Calculations on NiCaGe₃ (I4mm, tetragonal) with r2SCAN meta-GGA yield a density of 5.83 g/cm³, an energy above competing phases of 15 meV/atom, a cohesive energy of 4.12 eV/atom and a states at Fermi level of 0.31 per eV per atom. Calculations on Pr3InO (Pm-3m) with r2SCAN meta-GGA yield a volume of 25.3 Å³ per atom. Experiment gives it a volume of 24.73 Å³/atom (120 K, diffraction).